DFT results

PBE+D3(BJ) gives HfSnSe3Te in P3m1 a density of states within about 0.4 eV of the Fermi energy of 0.154 states/eV per atom, a GH of 20.99 GPa, a VRH Young's modulus of 52.26 GPa, an elastic stiffness constant C11 of 97.72 GPa, an elastic stiffness constant C12 of 24.63 GPa and an elastic stiffness constant C13 of 13.40 GPa.

revTPSS gives Bi substituting for Ge (BiGe) in YAl2Ge2 in P-3m1 (sublattice concentration 1/12) (remark: doubtful: it includes the strain energy of another functional's geometry) an energy of substitution of 1.50 eV.

r2SCAN predicts that WMoN2 in P3m1 has a cell volume per atom of 11.7 Å³/atom.

PBE predicts that a (0 1 0)-oriented W3Mo surface in Immm (6.8 Å thin film) has a computed electronic band gap of 0.00 eV.

PBEsol predicts that a (1 0 0)-oriented PrSbTe surface in P4/nmm (4.3 Å thin film) has a computed electronic band gap of 0.00 eV.

r²SCAN+rVV10 gives epsilon-InSe in P-6m2 a computed direct band gap of 0.702 eV. In the lab, it shows a band gap of 1.31 eV (4 K, near-band-edge photoluminescence peak).

r2SCAN predicts that a (0 0 1)-oriented scheelite-type yttrium orthoarsenate surface (8.4 Å thin film) has an IP of 7.70 eV.

PBE predicts that P2TaNbO8 in Immm (remark: doubtful: the cell and its end members may not have kept one structure) has a PTaO4–PNbO4 mixing energy (Cmmm endmembers as reference) of -4.131 meV per atom.

MACE-MPA-0 (machine-learned potential) predicts that PtPdSi in I-4m2 (remark: doubtful; without LO-TO splitting) has an ω_max(Γ) of 296 cm⁻¹.

PBE predicts that a (1 1 0)-oriented BeZnSe2 surface in I-42d (5.8 Å thin film) has an E_vac − E_CBM of 3.80 eV.

r2SCAN predicts that Cs2Pb2Br3Cl3 in Fmmm has an effective mass of electrons of 0.23 m_0.

PBE+U gives R-phase bismuth iron oxide a largest on-site spin moment of 4.269 μ_B. As measured, it has an ordered moment of 3.8 μB (for Fe, approximate).

PBE predicts that TaNb3AsP3 in Pmm2 has a density of states within about 0.4 eV of the Fermi energy of 0.244 states/eV per atom.

r2SCAN predicts that a (11-20)-oriented Au3AgIn surface in P3m1 (9.2 Å thin film) (remark: doubtful: it includes the strain energy of another functional's geometry) has a surface formation energy of 0.76 J/m^2.

r²SCAN+D4 predicts that a sheet of InGaSSe in R3m (2 layers) (remark: doubtful) has an IP of 6.02 eV.

PBEsol gives Sn4Ge3C in P-43m a cell volume per atom of 25.0 Å³/atom.

LDA predicts that a neutral vacant Si site (VSi) (site 7 of 8) in SiGe in P2_1 (32-atom supercell, Ge-rich conditions) (remark: doubtful: it includes the strain energy of another functional's geometry) has an E_form of 3.05 eV.

WC predicts that a (11-20)-oriented Sn2GeSeTe2 surface in P3m1 (6.4 Å thin film) has an IP of 4.54 eV.

PBEsol gives a neutral vacant W site (VW) (next to 8 Al and 2 Pt) in W2PtCuAl8 in P4/mmm (24-atom supercell) a density of states within about 0.4 eV of the Fermi energy of 0.361 states/eV per atom.

PBE+D3(BJ) predicts that a (0 1 0)-oriented In2AlP3 surface in Imm2 (12.2 Å thin film) (remark: doubtful: it includes the strain energy of another functional's geometry) has a surface formation energy of 0.88 J/m^2.

MACE-MPA-0 (machine-learned potential) gives ZnBi2O6 in Pmn2_1 a GH of 41.74 GPa, a VRH Young's modulus of 106.6 GPa, a Poisson's ratio νH in the Hill approximation of 0.276, a longitudinal wave velocity of the polycrystalline aggregate of 4.225 km/s, a polycrystalline transverse sound velocity of 2.348 km/s and a θD from elastic constants of 322.1 K.

r²SCAN+D3(BJ) predicts that a neutral Nb vacancy (next to 6 Se) in Nb2SSe3 in P3m1 (24-atom cell) has an average displacement of first-nearest-neighbor atoms away from the defect site of 0.024 Å and a max. displacement of host atoms of 0.081 Å.

r²SCAN+D3(BJ) gives GaAl5N6 in Cm a computed largest Eg near the Fermi energy of 4.156 eV and a computed occupied-unoccupied gap of 4.156 eV.

r2SCAN gives Li substituting for Cu (LiCu) (site 1 of 3) in ZrTiCu2 in Cm (sublattice concentration 1/12) (remark: doubtful: it includes the strain energy of another functional's geometry) an energy of substitution of 1.08 eV.

GLLB-SC gives 1T-HfS2 in P-3m1 a computed electronic band gap of 1.81 eV. When it is measured, the band gap is 1.96 eV (n-type).

PBE gives a (0 1 0)-oriented TaWN2 surface in Pmc2_1 (17.5 Å thin film) a density of states within about 0.2 eV of the Fermi energy of 0.419 states/eV per atom.

r2SCAN gives the (010) surface of In2GaAsSb2 in Imm2 (19.9 Å film) a surface formation energy of 0.48 J/m^2.

PET-OMat-S (machine-learned potential) gives Mo3CrN4 in P-3m1 a GH of 192.7 GPa, a VRH Young's modulus of 480.6 GPa, an elastic stiffness constant C11 of 527.3 GPa, an elastic stiffness constant C12 of 182.5 GPa, an elastic stiffness constant C13 of 193.2 GPa and an elastic stiffness constant C33 of 682.2 GPa.

r2SCAN gives a sheet of alpha-tin(II) selenide in Pnma (1L) (remark: doubtful: it includes the strain energy of another functional's geometry) a formation enthalpy of -0.38 eV atom⁻¹.

PBE gives a neutral vacant Sb site (VSb) (next to 1 Ga and 3 In) in InGaAsSb in Pm (32-atom supercell) an average displacement of first-nearest-neighbor atoms away from the defect site of -0.175 Å and a max. displacement of host atoms of 0.643 Å.

r2SCAN gives a (0001)-oriented Co2AlSi2 surface in P-3m1 (18.5 Å thin film) a density of states within about 0.2 eV of the Fermi energy of 0.274 states/eV per atom.

LDA predicts that a neutral Au antisite on the Sc site (AuSc) in ScAuGe in P6_3mc (relative to the pure elements, supercell of 36 atoms) (remark: doubtful: it includes the strain energy of another functional's geometry) has an E_form of 3.09 eV.